Computed values

Ga4 Mg1 O8 Zn1 [No. 160] was studied in HISS, where its calculated largest energy gap near the Fermi level equals 5.079 eV and its calculated E_gap (HOMO-LUMO) equals 5.079 eV. In experiments on Ga4 Mg1 O8 Zn1 (alloy, Fd-3m), the band gap is 4.75 eV (optical absorption).

A Sb dopant on a Sn site in Al2 O8 Sn1 W1 [No. 8] (1 in 4) was studied in HSE06, where its calculated largest energy gap near the Fermi level equals 2.211 eV, its calculated E_gap (HOMO-LUMO) equals 1.270 eV, its cell spin magnetic moment equals 1 μB and its largest local spin magnetic moment μ_spin equals 0.426 μB.

Within HSE06+D3(BJ), 2H-MoS2 [No. 194] is found to have a calculated largest energy gap near the Fermi level of 1.254 eV and a calculated E_gap (HOMO-LUMO) of 1.254 eV.

A Pb dopant on a Zn site in B3 ZnO (3.7% Pb) was studied in HSE06, where its calculated largest energy gap near the Fermi level equals 1.581 eV and its calculated E_gap (HOMO-LUMO) equals 1.581 eV. Experiment gives undoped ZnO (zinc blende, F-43m) a band gap of 3.27 eV.